First-principles data

Formula, Space group, Case, Theory, V/N [Å^3/atom], observed
Fe4NaO12V3, No. 2, -, PBE+U, 10.5, -
AlTb3, No. 221, uniaxial strain ∥ [111]: -2%, GGA-PBE, 26.3, -
Al2BiSe4, No. 126, -, GGA-PBEsol, 26.6, -
LuAlO3, Imma, -, r²SCAN, 9.9, -
Co2Fe2NiPd3, No. 10, +1.6% biaxial strain parallel to (001), PET-OMat-S (machine-learned potential), 13.3, -
BGa2N3, No. 146, -, AM05, 9.4, -
rh-In2O3, -, -1.6% biaxial strain parallel to (0001), GGA-PBEsol, 12.6, unstrained In2O3 (R-3c): volume = 12.61 Å³/atom (diffraction)
InSbSeTe2, No. 44, -, GGA-PBEsol, 28.4, -
ε-Cu3Sn, No. 59, -0.75% biaxial strain parallel to (001), PET-OMAD-S (machine-learned potential), 13.7, unstrained Cu3Sn (Pmmn): volume = 14.05 Å³/atom (diffraction)
Ge3NiPd2Ti3, No. 38, -, GGA-PBE, 15.3, -
P2TaV, No. 5, +1% biaxial strain parallel to (001), PET-OMAD-S (machine-learned potential), 14.5, -
TaNbO5, Pmc21, -, r²SCAN, 17.2, -
Ga2AlAs3, Imm2, +1.6% uniaxial strain along [010], GGA-PBE, 23.9, -
BiPb, No. 187, -, PET-OMAD-S (machine-learned potential), 30.1, -
cubic Li2S, -, -, SevenNet-l3i5 (machine-learned potential), 15.6, volume = 15.62 Å³/atom (diffraction)
NbO8Ti2W, No. 8, -, LDA, 12.0, -